r2SCAN meta-GGA gives Mg2Pt2Sn (P4/mbm) an enthalpy of formation of -0.66 eV atom⁻¹.

r2SCAN meta-GGA predicts that tetragonal InPd₂U₂ (P4/mbm) has a net magnetic moment μ of 0.00 μB per atom.

r2SCAN meta-GGA gives NaPd8 (I4/mmm) a G of 51 GPa and an E of 138 GPa.

HSE06 hybrid DFT gives NaLi3(SO4)2 (P1) a calculated electronic band gap of 7.16 eV.

r2SCAN+U gives tetragonal CrF₆LiMn (P4̄2₁m) a volume of 11.4 Å³ per atom.

r2SCAN meta-GGA gives cubic ordered Hg₀.₅Cd₀.₅Al₂O₄ (F4̄3m) a G of 66 GPa and an E of 177 GPa.

r2SCAN+D4 predicts that PtIBr (P3m1) has an enthalpy of formation of -0.20 eV atom⁻¹.

HSE06 hybrid DFT predicts that KBaMg3As3 (P3m1) has a calculated electronic band gap of 1.10 eV.

r2SCAN meta-GGA gives tetragonal Ba₃FeO₅ (I422) a calculated electronic band gap of 1.04 eV.

r2SCAN meta-GGA predicts that SnSi4Se2S4 (I-4m2) has a mass per unit volume of 2.70 g cm⁻³, a formation energy ΔE_cp relative to the most competing phases of 88 meV atom⁻¹ and an E_coh per atom of 4.01 eV atom⁻¹.

r2SCAN meta-GGA predicts that Li3BO3 (R3c) has a mass per unit volume of 2.26 g cm⁻³, a formation energy ΔE_cp relative to the most competing phases of 33 meV atom⁻¹ and an E_coh per atom of 5.17 eV atom⁻¹.

HSEsol predicts that tetragonal Cu₂CdGeS₄ (copper cadmium germanium sulfide) (I4̄2m) has a calculated minimum direct energy gap of 1.69 eV, a mass per unit volume of 4.72 g cm⁻³ and a formation energy ΔE_cp relative to the most competing phases of -19 meV atom⁻¹. In the lab, Cu2CdGeS4 (orthorhombic wurtzite-like, Pmn21) shows a band gap of 2.05 eV (quoted from earlier experiment). In the lab, Cu2CdGeS4 (orthorhombic, Pmn21) shows a density of 4.6067 g/cm³ (X-ray density).

r2SCAN meta-GGA predicts that tetragonal AgF₆Nb (P4₂/mcm) has a mass per unit volume of 4.47 g cm⁻³, a formation energy ΔE_cp relative to the most competing phases of -68 meV atom⁻¹ and an E_coh per atom of 4.68 eV atom⁻¹.

r2SCAN meta-GGA gives rhombohedral As₆KLaMg₇ (R3) an enthalpy of formation of -0.93 eV atom⁻¹.

r2SCAN+D4 predicts that orthorhombic HgTe (mercury telluride) (Cmcm) has an enthalpy of formation of -0.01 eV atom⁻¹. Experiment gives HgTe (cubic, F-43m) a formation enthalpy of -32.2 kJ/mol (298 K).

r2SCAN meta-GGA predicts that α-uranium trioxide (P3̄m1) has a net magnetic moment μ of 0.00 μB per atom.

HSE06 hybrid DFT gives rhombohedral CaMnO₂ (R3̄m) a volume of 12.2 Å³ per atom.

r2SCAN meta-GGA predicts that monoclinic Hg₂Li₆S₅ (C2/m) has a net magnetic moment μ of 0.00 μB per atom.

r2SCAN meta-GGA predicts that MgTe (F-43m) has a net magnetic moment μ of 0.00 μB per atom.

GGA-PBEsol predicts that trigonal CdF₆LuRb (P3̄) has a volume of 14.3 Å³ per atom.

r2SCAN+U gives double perovskite BaCo₂O₅Sm (P4/mmm) an enthalpy of formation of -2.36 eV atom⁻¹.

r2SCAN meta-GGA predicts that tetragonal Co₁₃La₆Pb (I4/mcm) has a net magnetic moment μ of 1.04 μB per atom.

r2SCAN meta-GGA gives rhombohedral AlO₃Pb (R3) a net magnetic moment μ of 0.00 μB per atom.

r2SCAN+rVV10 gives orthorhombic ordered AuBr₀.₅Cl₀.₅ (Cmm2) a mass per unit volume of 8.13 g cm⁻³ and an E_coh per atom of 2.80 eV atom⁻¹.